Q: What does DFT-LDA give for Hf2W2N5 (#12) (+1.5% biaxial strain in the (001) plane)?
A: The average volume per atom is 11.2 Å3/atom.

Q: What does DFT-LDA give for Mg2SSe (#160)?
A: The average volume per atom is 23.6 Å3/atom.

Q: What does optB86b-vdW give for YScIn2N4 (#25) (+0.8% uniaxial strain along [100])?
A: The average volume per atom is 12.9 Å3/atom.

Task: estimate the DFT (PBE) result for TiWNi4 (#12).
Answer: average volume per atom 12.4 Å3/atom

Q: What does r2SCAN+D3(BJ) give for CuO2 (#63) (at 10 GPa)?
A: The average volume per atom is 8.6 Å3/atom.
Measurements on CuO2 (Fmmm) at ambient pressure find a volume of 18.93 Å³/atom (diffraction).

Task: estimate the PET-OMAD-S (machine-learned potential) result for InAl3As4 (#215).
Answer: average volume per atom 24.1 Å3/atom

Q: What does PBE+D3(BJ) give for PtSSe (#156) (+2% uniaxial strain along [1-100])?
A: The average volume per atom is 18.5 Å3/atom.

Q: What does DFT (PBEsol) give for TiAl (#187)?
A: The average volume per atom is 16.2 Å3/atom.

Task: estimate the DFT (PBE) result for HfZr2TiS8 (#121).
Answer: average volume per atom 20.5 Å3/atom

Q: What does DFT (PBEsol) give for Ga2SbAs (#31)?
A: The average volume per atom is 25.6 Å3/atom.

Q: What does PET-MAD-S 1.6+D3(BJ) (machine-learned potential) give for ZrPtSi (F-43m) (-1% biaxial strain in the (001) plane)?
A: The average volume per atom is 18.6 Å3/atom.
Experimentally, unstrained ZrPtSi (Pnma) has a volume of 16.17 Å³/atom (295 K, diffraction).

Task: estimate the DFT (PBEsol) result for ZnCr2O4 (#141).
Answer: average volume per atom 10.1 Å3/atom
Experimentally, ZnCr2O4 (Fd-3m) has a volume of 10.32 Å³/atom (298 K, diffraction).